Calculated properties

formula & space group & system & method & remark & result & experiment \\
\hline
chalcopyrite-type ZnGeP$_2$ & - & sheared by +3.38% between the [100] and [001] axes & PBEsol & - & theoretical min. direct gap 1.131 eV & unstrained ZnGeP2 (chalcopyrite, I-42d): smallest direct gap = 2.37 eV (298 K) \\
B4N3As & P3m1 & +2.4% biaxial strain in the (0001) plane & GFN1-xTB (tight binding) & - & volume 8 A^3/atom & - \\
AlBN$_2$ & R3m, no. 160 & under 6 GPa & B1WC & - & theoretical band-gap energy 4.4 eV & - \\
CdMnSe2 & Pmm2 & - & MACE-MPA-0 (machine-learned potential) & not the ground state & minimum optical phonon frequency ω$_{min}$ at the Γ point (imaginary modes negative) 27.83 cm⁻¹ & - \\
SnSi$_4$GeC$_4$ & Cm, no. 8 & - & HSE06 & - & volume 13 A^3/atom & - \\
Ca$_6$HfSe$_2$S$_6$ & Fm$\bar{3}$m, no. 225 & - & r2SCAN & - & volume 25 A^3/atom & - \\
Zr$_3$NiN & Cmcm, no. 63 & - & PET-OMat-S (machine-learned potential) & - & volume 16 A^3/atom & - \\
TlAlCl2F4 & C2/m & - & CAM-B3LYP & - & theoretical band-gap energy 5.9 eV & - \\
Sc$_2$NiZn & Fm$\bar{3}$m, no. 225 & - & r2SCAN+rVV10 & - & volume 17 A^3/atom & - \\
Ag$_4$NiAu & P4/mmm, no. 123 & lattice parameters set to Rh$_4$NiAu values & WC & - & theoretical band-gap energy 0.0 eV & - \\
Ti$_4$Pt$_4$Pb$_3$Si & Amm2, no. 38 & - & PBEsol & doubtful & mean high-frequency relative permittivity 22.80; isotropic average of the lattice thermal conductivity tensor at room temperature 7.508 W/m-K; average κ$_L$ at room temperature (isotopically pure) 7.546 W/m-K; zero-frequency electronic refractive index (directional average) 4.775 & - \\
InAlTe$_3$ & C2/m, no. 12 & - & r2SCAN+D3(BJ) & - & theoretical band-gap energy 0.5 eV & - \\
β-WB & - & -0.5% [001] uniaxial strain & PET-MAD-S 1.6 (machine-learned potential) & without LO-TO splitting & highest phonon wavenumber at q = 0 (without LO–TO splitting) 667 cm⁻¹ & - \\
NaBiHf2O6 & Imm2 & - & r2SCAN & - & volume 13 A^3/atom & - \\
AgFeSe$_2$ & I$\bar{4}$2d, no. 122 & lattice parameters set to AgFeS$_2$ values & r2SCAN & without LO-TO splitting & highest phonon wavenumber at q = 0 (without LO–TO splitting) 328 cm⁻¹ & - \\
ZnSiO$_3$ & R3c, no. 161 & - & rigid-ion Morse (force field) & without LO-TO splitting & highest phonon wavenumber at q = 0 (without LO–TO splitting) 936 cm⁻¹ & - \\
In5P4As & R3m & - & LDA & doubtful: the gap is so narrow that the bands may be inverted & hole conductivity effective mass (directional harmonic mean) 0.059 mₑ & - \\
HgB$_2$C$_8$N$_8$ & P$\bar{3}$m1, no. 164 & +3% equibiaxial strain in (0001), other strain components zero & rVV10 & - & strain energy 3.987 meV atom⁻¹; ⟨σ$_∥$⟩ (tension positive) 1.222 GPa & - \\
CsK$_3$Au$_2$Bi$_2$ & Pm, no. 6 & - & MGGAC & - & electron band mass 0.34 mₑ & - \\
CuGa$_3$As$_2$Te$_2$ & P$\bar{4}$m2, no. 115 & (110)-plane biaxial strain: +0.5% & HSE06 & - & theoretical min. direct gap 0.902 eV & - \\
K$_2$CdSiSe$_4$ & I$\bar{4}$, no. 82 & - & r2SCAN-L & - & electron band mass 0.31 mₑ & - \\
Heusler FeCo$_2$Ge & - & +1.6% [111] uniaxial strain & LAK & - & theoretical band-gap energy 0.0 eV & - \\
TiSn & I4/mmm, no. 139 & - & HISS & - & volume 21 A^3/atom & - \\
SrGaAlTeSe$_3$ & Aem2, no. 39 & - & PET-OMAD-S (machine-learned potential) & without LO-TO splitting & highest phonon wavenumber at q = 0 (without LO–TO splitting) 375 cm⁻¹ & - \\
YHfGa$_6$ & P4/mmm, no. 123 & - & LDA & - & formation enthalpy -0.5 eV per atom & - \\
Ta$_2$W$_3$CN$_4$ & P3m1, no. 156 & - & r2SCAN & - & density of states within about 0.2 eV of the Fermi energy 0.367 states/eV per atom & - \\
InVO$_4$ & I4$_1$/a, no. 88 & - & PET-MAD-S 1.6 (machine-learned potential) & - & minimum optical phonon frequency ω$_{min}$ at the Γ point (imaginary modes negative) 128.0 cm⁻¹ & - \\
L12 Ni$_3$Fe & - & - & EAM (force field) & - & volume 11 A^3/atom & volume = 11.14 Å³/atom (diffraction) \\
Ir$_5$RhSi$_4$ & C2/m, no. 12 & +3.6% equibiaxial strain in (001), other strain components zero & PBEsol & - & density of states within about 0.2 eV of the Fermi energy 0.247 states/eV per atom; strain energy 63.42 meV atom⁻¹; ⟨σ$_∥$⟩ (tension positive) 18.43 GPa & - \\
VMo$_4$ & R$\bar{3}$m, no. 166 & - & PET-OMAD-S (machine-learned potential) & - & Hill-averaged shear modulus G$_H$ 86.33 GPa; E$_{Hill}$ 231.7 GPa; elastic tensor component C$_{11}$ 353.5 GPa; elastic tensor component C$_{12}$ 180.9 GPa; elastic tensor component C$_{13}$ 199.8 GPa; elastic tensor component C$_{33}$ 332.1 GPa & - \\
CaMg$_2$Sb$_2$ & P$\bar{3}$m1, no. 164 & - & GW (G0W0@PBE) & - & theoretical min. direct gap 2.018 eV & - \\
Y$_3$Lu$_5$O$_4$ & C2, no. 5 & - & PBEsol & - & compression modulus 98 GPa & - \\